With GGA-PBE, we obtain for the (11-20) surface of SnSi2 in P3m1 (4.1 Å film, hydrogen-capped) an IP of 4.97 eV. With GGA-PBEsol, we obtain for an antimony-on-zinc substitution (site 1 of 3) in Zn5Se4Te in I-4m2, no. 119 (10% Sb doping) a lattice constant a of 4.087 Å, a unit cell dimension c of 29.28 Å, a mean distance between the dopant and its 4 nearest neighbours of 2.897 Å and a relative change in volume per atom of 4.173 %. With revPBE, we obtain for AgIr in P-6m2, no. 187 a density of states within about 0.4 eV of the Fermi energy of 1.035 states/eV per atom. With PBE+D3, we obtain for the sodium bismuth sulfide(11-20) surface in R-3m, no. 166 (8.0 Å thick film) a theoretical E_g of 1.75 eV. When NaBiS2 (alloy, Fm-3m) is measured, the band gap is 1.4 eV (nanostructure, optical absorption). Calculations on ZnLiPTe2Se2 in C2, no. 5 with r²SCAN (remark: doubtful: it includes the strain energy of another functional's geometry) yield an enthalpy of mixing ΔH_mix from the I-4 end members LiZnPTe4 and LiZnPSe4 of 6.991 meV atom⁻¹. With GGA-PBE, we obtain for the CuTa(10-10) surface in R-3m, no. 166 (4.8 Å thick film) a density of states within about 0.2 eV of the Fermi energy of 0.884 states/eV per atom. Calculations on the CuAuLi4Sb2(11-20) surface in R3m, no. 160 (6.8 Å thick film) with GGA-PBEsol (remark: doubtful: the gap is so narrow that the bands may be crossed or inverted) yield a theoretical E_g (direct) of 0.268 eV. Calculations on a (110) film of AgSe (thickness of about 10 Å, with substitution of the outermost Se by Te) with optB88-vdW yield a workfunction of 5.58 eV. Calculations on a phosphorus-on-arsenic substitution in Mn2SrAs2 in P-3m1, no. 164 (1/12 substitution) with r²SCAN (remark: not the ground state) yield a density of states within about 0.4 eV of the Fermi energy of 0.702 states/eV per atom, a spin polarization near the Fermi level of -29.63 %, a net spin magnetisation per cell of 37.45 Bohr magnetons and a highest spin moment of any atom of 3.168 Bohr magnetons. Calculations on rock-salt barium oxide with GGA-PBE yield a reciprocal of the direction-averaged inverse hole effective mass of 1.071 m₀. Calculations on InYGe2O7 in C2, no. 5 with DFT-LDA yield a ΔE_f of -2.40 eV per atom. Calculations on a (11-20) film of PdCo (~8 Å thick) with GGA-PBEsol yield a magnetization M of 1.12 μ_B/atom. With PET-MAD-S 1.6+D3(BJ) (machine-learned potential), we obtain for Mg substituting for Ga (site 3 of 4) in InGaSe2 in Pm (1 in 8) a ΔE_sub of -0.50 eV. With revPBE+D3(BJ), we obtain for the beta-germanium nitride(0001) surface (7.7 Å thick film) (remark: doubtful: it includes the strain energy of another functional's geometry) a surface energy per unit area of 2.28 J/m^2. With HSE06@PBE, we obtain for the (010) surface of GeSiO4 in Cmmm (9.2 Å film) a theoretical E_g of 3.91 eV. With optB88-vdW, we obtain for an indium-on-rhodium substitution in PtRhO4 in Cmmm, no. 65 (1/4 substitution) a density of states within about 0.4 eV of the Fermi energy of 0.553 states/eV per atom.